At the DD-RSH-CAM level, WTe2 (R3m) shows a calculated Eg of 1.33 eV. Experimentally, WTe2 (1T', 6-layer polytype) has a band gap of 0.06 eV (quantum spin Hall monolayer on bilayer graphene/6H-SiC, scanning tunneling spectroscopy).
According to PBEsol, Pt3Cu2 (P-3m1) (in the unit cell of Cu2Al3) has a calculated Eg of 0.00 eV.
According to PBEsol, Ag2LiSbS4 (I-4) has a calculated Eg of 0.61 eV.
At the HISS level, Ni2CoFe (P4/mmm) (biaxially strained by -1% in the (001) plane) (remark: doubtful: it relaxed to a cell whose proportions differ from the given one's by over 8%) shows a calculated Eg of 0.00 eV.
At the r2SCAN+SOC level, Al3VZr2 (R-3m) shows a calculated Eg of 0.00 eV.
According to HSE06, YScAlN3 (P3m1) (+1.6% uniaxial strain along [1-100], other dimensions held) has a calculated Eg of 1.36 eV.
At the GW (G0W0@r2SCAN) level, KO (C2/m) shows a calculated Eg of 4.46 eV.
According to HSE06, cubic K2CsSb (biaxially strained by -2% in the (001) plane) has a calculated Eg of 1.65 eV. Measurements on K2CsSb (cubic, Fm-3m) find a band gap of 1.0 eV (p-type photocathode).
At the TASK level, ordered Mg0.25Hg0.5Zn0.25Se (R3m) shows a calculated Eg of 1.04 eV.
According to B1WC, BiSr2LiO (P4/mmm) has a calculated Eg of 0.63 eV.
At the RS-DDH level, Sr2Ta2O7 (Cmcm) (at 10 GPa) shows a calculated Eg of 5.04 eV. In the lab, Sr2Ta2O7 (Cmcm) at ambient pressure shows a band gap of 4.6 eV.
According to r2SCAN, MoHf2 (I4/mmm) has a calculated Eg of 0.00 eV.
According to HSE06, Bi2LaO4Br (P4/mmm) (-0.8% axial strain in the [100] direction) has a calculated Eg of 2.07 eV.
At the optB88-vdW level, ordered La2P0.5Sb0.5Bi (P2/m) shows a calculated Eg of 0.00 eV.
According to r2SCAN, SnRuMg (Pmmm) has a calculated Eg of 0.00 eV.
According to HISS, Si2CN4 (Aea2) (+2.4% axial strain in the [100] direction) has a calculated Eg of 6.48 eV.
According to DD-r2SCANH+SOC, Ga4HgP4Se (R3m) (+1.5% (0001) biaxial strain, out-of-plane dimension fixed) has a calculated Eg of 1.49 eV.
According to optB86b-vdW, PbGeTe3 (P-31m) has a calculated Eg of 0.00 eV.
According to PBEsol+DMFT, Ni2SnMg (Fm-3m) has a calculated Eg of 0.00 eV.
At the HSE06 level, Al3Pd2IrY3 (P-62m) shows a calculated Eg of 0.00 eV.
According to HISS, MoCaPb2O6 (C2/m) (in the unit cell of Ba2CaMoO6) has a calculated Eg of 2.74 eV.
At the GW (G0W0@r2SCAN) level, Bi2Mg2Sr (I4/mmm) (biaxially strained by -1% in the (001) plane) shows a calculated Eg of 0.62 eV.
At the HSE06 level, Zn2GaGe (R3m) (in the unit cell of GaAl2Ge) shows a calculated Eg of 0.00 eV.
According to HSE12+SOC, TiGeTe4 (P2_12_12) has a calculated Eg of 0.00 eV.
At the HSE06 level, SnZnPb2Se4 (P2/m) (in the unit cell of Pb2CdSnSe4) shows a calculated Eg of 0.00 eV.
According to PBEsol, Au2KPSe4 (I222) (under 4.5 GPa pressure) has a calculated Eg of 0.00 eV.
According to PBEsol, VCrNi10 (C2/m) has a calculated Eg of 0.00 eV.
According to LDA, Cu3Au-type Ni3Mn has a calculated Eg of 0.00 eV. As measured, it has a band gap of 0 eV (ordered fcc, metallic, no gap).
According to HSE06, Sn2Zn2S3Se (P3m1) has a calculated Eg of 1.00 eV.
At the WC level, HfSr2O4 (Pbam) (biaxially strained by -3% in the (001) plane) shows a calculated Eg of 3.37 eV.
At the rVV10 level, ReSnS4 (Cm) shows a calculated Eg of 0.00 eV.
According to HSE06, Ga3In3N5As (P3m1) has a calculated Eg of 0.00 eV.